- In$_{12}$AlP$_{13}$ (R3): HSE06 computed band gap 1.56 eV
- pyrite FeS2 (Pa-3): r²SCAN V/N 13.2 Å^3/atom; vs experiment: volume = 13.24 Å³/atom (diffraction)
- LaCdSb$_2$ (P4/nmm), (103) slab: r²SCAN+rVV10 surface energy σ 0.57 J m⁻²
- Sr$_3$Cu$_4$Tc$_2$O$_5$S$_4$ (C2/m): HSE06 computed band gap 0.70 eV
- wurtzite-stannite copper cadmium germanium sulfide (Pmn2$_1$): HSE06 with spin-orbit coupling ΔE$_g$ (smallest vertical gap minus band gap, HSE06 with SOC) 0.00 eV, decrease in the HSE06 bandgap on including SOC 0.01 eV
- manganous fluoride (P$\bar{3}$m1): r²SCAN+rVV10 D$_{calc}$ 4.00 g/cm3, energy relative to competing phases 110 meV atom⁻¹, cohesive energy 4.53 eV per atom; vs experiment: MnF2 (P42/mnm): density = 3.98 g/cm³ (single crystal), cohesive energy = 294 kcal/mol, or 4.25 eV per atom (total bonding energy per mole of formula units)
- Ba2Pt(OH)2S2 (C2/m): r²SCAN D$_{calc}$ 5.53 g/cm3, energy relative to competing phases 42 meV atom⁻¹, cohesive energy 4.59 eV per atom
- SmAl4C3N (#12): revTPSS enthalpy of formation -0.52 eV per atom
- cadmium aluminum sulfide (I$\bar{4}$2m), (103) slab: r²SCAN+rVV10 ionization potential 6.80 eV
- MnNi$_3$Al$_4$ (R$\bar{3}$m): r²SCAN V/N 12.3 Å^3/atom
- Ru$_2$AlB$_2$ (Cmmm): r²SCAN bulk elastic modulus 251 GPa
- Hg$_{10}$Zn$_6$BeTcO$_{18}$ (P1): r²SCAN shear modulus μ 12 GPa, Young's modulus 32 GPa
- Fe$_{15}$Co$_{12}$Cu$_2$Ga$_3$ (P$\bar{4}$m2), (001) slab, slab: large: learned potential, on a structure that it relaxed and DFT didn't MLIP adsorption energy of H (MLIP-relaxed structure, no DFT relaxation) -0.38 eV, MLIP adsorption energy of N (MLIP-relaxed structure, no DFT relaxation) -0.03 eV, hydrogen adsorption energy minus nitrogen adsorption energy from a machine-learning force field (MLFF), on an MLFF-optimised structure not optimised by DFT -0.35 eV
- CdGaON (Pca2$_1$): HSE06 computed band gap 1.67 eV
- TeSO$_6$ (C2/m), (001) slab: r²SCAN+D4 surface energy σ 0.12 J m⁻²
- Rb$_5$AgP$_2$ (P6$_3$/mmc), neutral Ag vacancy defect (Vac$_{Ag}$), Ag-rich: r²SCAN+rVV10 defect formation energy 1.35 eV
- ZnAlAsS (Pmn2$_1$): HSE06 computed minimum direct band gap 2.59 eV, computed energy gap including spin-orbit interaction 2.54 eV
- Pd$_4$Pt$_4$Ga (I4/mmm), neutral Pt vacancy defect (Vac$_{Pt}$): r²SCAN vacancy-induced change in total magnetic moment 0.00 Bohr magnetons
- quicksilver (R$\bar{3}$m), (10$\bar{1}$4) slab: r²SCAN work function Φ 4.44 eV; vs experiment: Hg (solid, R-3m): work function = 4.49 eV
- Sc$_3$Ti$_3$C$_4$ (Cm): r²SCAN enthalpy of formation -0.73 eV per atom
- Ni$_8$CrNb$_{15}$O$_{48}$ (P1): r²SCANh V/N 11.0 Å^3/atom
- KBaRhMoO$_6$ (F$\bar{4}$3m): r²SCAN net spin moment 0.00 μ_B/atom
- divanadium pentoxide (P4$_1$): r²SCAN+U net spin moment 0.00 μ_B/atom
- Pt$_{11}$Ge$_6$ (Imm2), (112) slab: r²SCAN surface energy σ 1.22 J m⁻²